DFT results

HSE06 run on Li2O (P42/mnm), (100) surface, 10.7 Å film finished: computed electronic band gap = 3.29 eV [expt.: bulk Li2O (Fm-3m): optical gap = 6.6 eV (optical absorption)]
HSE06 run on Zr2MoGe2 (P4/mbm), (100) surface, 13.6 Å film finished: computed electronic band gap = 0.00 eV